Calculated properties

SrTiO3 (Amm2), +2% biaxial strain in the (010) plane by r2SCAN meta-GGA => mean atomic volume 12 A^3/atom [experiment: unstrained SrTiO3 (Pm-3m): volume 11.85 Å³/atom (diffraction)]